DFT results

1. orthorhombic Cs2Ag2I3Cl3 (Fmm2): SCAN (remark: doubtful: it includes the strain energy of another functional's geometry) formation energy -1.14 eV per atom
2. fcc Ir (Fm-3m), (111) surface, 4.5 Å film: MEAM (force field) surface energy 2.84 J/m²
3. rhombohedral MgCdSn2O6 (R3), Sb replacing Sn (Sb_Sn) (site 2 of 2), 1/8 substitution: mBJ computed widest gap near the Fermi level 2.992 eV, computed gap between filled and empty levels 0.000 eV
4. monoclinic Ba3Zn2As4 (C2/m): GGA-PBE formation energy -0.86 eV per atom
5. orthorhombic Ta3NbC4 (Cmmm), Mo replacing Ta (Mo_Ta) (site 2 of 2), 1/12 substitution: GGA-PBEsol substitution energy 1.54 eV
6. tetragonal IrCoNiSi6 (I4mm), (100) slab, 3.8 Å thick: SevenNet-l3i5 (machine-learned potential) surface energy 1.37 J/m²
7. Zr2CN (P4/mmm), O substituting for C, 1 in 8: r²SCAN lattice constant a 3.284 Å, lattice constant c 4.641 Å, mean distance from the doped site to its 6 nearest neighbours 2.397 Å, change in volume per atom -0.323 %
8. trigonal Sn3SSe2 (P-3m1), (10-10) slab, 10.8 Å thick: GGA-PBEsol mean distance to the nearest neighbour 2.755 Å, distance between the film's outermost nuclei 9.604 Å, shortest distance between two atoms 2.687 Å
9. titania(B), (001) slab, 12.7 Å thick: GGA-PBE electron affinity 4.40 eV [lab value: TiO2 (phase not stated): electron affinity = 4.2 eV (approximate, solar cell photoanode)]
10. alpha-copper indium diselenide, (110) slab, 6.2 Å thick: GGA-PBE mean distance to the nearest neighbour 2.438 Å, distance between the film's outermost nuclei 4.574 Å, shortest distance between two atoms 2.360 Å
11. monoclinic ZrGe3O8 (P2/m): LDA (remark: doubtful: it includes the strain energy of another functional's geometry) formation energy -2.42 eV per atom
12. NbRu2Al (Fm-3m), Pb substituting for Al, 1 in 8: r²SCAN density of states within about 0.4 eV of the Fermi level 0.360 states/eV per atom
13. orthorhombic Ba3Zr2SnO9 (Cmmm): GGA-PBE volume 14.9 Å³ per atom
14. GeBiSbSe4, 2D form: revPBE (remark: doubtful) electron affinity 5.31 eV
15. monoclinic RuCoPdNiSi8 (Cm): MACE-MPA-0 (machine-learned potential) elastic Debye temperature 324.4 K
16. trigonal TiSiC2 (P3m1), As replacing C (As_C) (site 4 of 6), 1/18 substitution: HSEsol computed widest gap near the Fermi level 1.021 eV, computed gap between filled and empty levels 0.000 eV
17. rhombohedral GaInAsBi (R3m): WC (remark: doubtful: it includes the strain energy of another functional's geometry) formation energy -0.07 eV per atom
18. BaCd2P2 (P-3m1), (10-11) surface, 10.3 Å film: RPBE ionization potential 3.50 eV
19. Pb3As2O8 (C2): HSE06@PBE computed band gap 4.59 eV
20. trigonal MgZnO2 (P3m1), (11-20) slab, 8.2 Å thick: HSE06@PBE computed smallest direct gap 3.790 eV [lab value: MgZnO2 (alloy, P63mc): band gap = 4.5 eV (film)]
21. orthorhombic In2Ga2SbP3 (Fmm2): GGA-PBEsol density 4.929 g/cm³, mean distance to the nearest neighbour 2.453 Å, lattice constant a 8.176 Å, lattice constant b 8.247 Å, lattice constant c 11.67 Å, mean distance from Sb to its 4 nearest neighbours 2.679 Å
22. Sn2S3Se, neutral Se-site vacancy (V_Se) in a sheet, 36-atom supercell: GGA-PBE electron affinity 5.10 eV
23. graphite (C) (P63/mmc), neutral F interstitial, 36-atom cell, from the pure elements: SevenNet-l3i5 (machine-learned potential) (remark: doubtful: it includes the strain energy of another functional's geometry) formation energy 0.72 eV
24. trigonal Ti2HfCN2 (P-3m1), vanadium replacing Ti, 1/8 substitution: PET-OMat-S (machine-learned potential) substitution energy 1.24 eV